Calculated properties

Formula; Symmetry; System; experimental value; Functional; Remark; Result
hauerite (manganese disulphide); -; -; -; SCAN; -; "elastic constant C33 131 GPa; elastic constant C44 38.2 GPa; elastic constant C66 38.2 GPa"
wolframite indium orthoniobate; -; -; -; MS2; -; "isotropic shear modulus 64.4 GPa; isotropic Young's modulus 172 GPa; isotropic Poisson's ratio 0.337; elastic constant C11 261 GPa; elastic constant C12 147 GPa; elastic constant C13 149 GPa"
CeCo3B2; P6/mmm; -; -; r²SCAN+rVV10; -; "spin moment of Ce 0.52 μB; spin moment of Co 0.71 μB"
zincblende indium monophosphide; F-43m; -; volume 25.41 Å³/atom (diffraction); RPBE; -; volume 27.2 Å³ per atom
HoAu3; Pmmn; -; a = 4.966, b = 6.06, c = 5.086 Å (diffraction, on the paper's own axes); HSE06; -; "lattice constant a 4.998 Å; lattice constant b 6.172 Å; lattice constant c 5.083 Å"
perovskite terbium manganite; -; -; a = 5.856, b = 7.401, c = 5.302 Å (diffraction, on the paper's own axes); LAK; -; "lattice constant a 5.879 Å; lattice constant b 7.468 Å; lattice constant c 5.343 Å"
szomolnokite (FeSO4·H2O); C2/c; -; bulk modulus 45.2 GPa (high-pressure XRD); PBE+D3, Reuss's bound, as under hydrostatic pressure; D3 may have made this false; bulk modulus 47 GPa
Ba6BiB3S12; P21/c; -; -; r2SCAN; -; energy of formation -1.65 eV per atom
CuFeS2 (copper iron disulfide); I-42d; -; volume 18.22 Å³/atom (diffraction); PBEsol; -; volume 16.9 Å³ per atom
monticellite (calcium magnesium orthosilicate); Pnma; -; shear modulus 55.2 GPa (monticellite (olivine), single crystal, 298 K, isotropic average); HSEsol; -; "isotropic shear modulus 60.7 GPa; isotropic Young's modulus 155 GPa; isotropic Poisson's ratio 0.274; elastic constant C11 162 GPa; elastic constant C12 81.4 GPa; elastic constant C13 64.0 GPa"
CsCdInTe3; C2/c; on the r2SCAN+rVV10 structure; band gap 1.78 eV (direct); G0W0 from HSE06; -; calculated band gap 2.72 eV
CsSbS2; P21/c; -; volume 32.64 Å³/atom (diffraction); optB86b-vdW; -; volume 32.1 Å³ per atom